First-principles data

B2 TiCo / r²SCAN / incompressibility 160 GPa; vs measured: bulk modulus 154 GPa
NaInSi2O6 in C2/c / r²SCAN / incompressibility 110 GPa; vs measured: bulk modulus 109 GPa (single crystal, single-crystal X-ray diffraction in a diamond anvil cell to 7.83 GPa)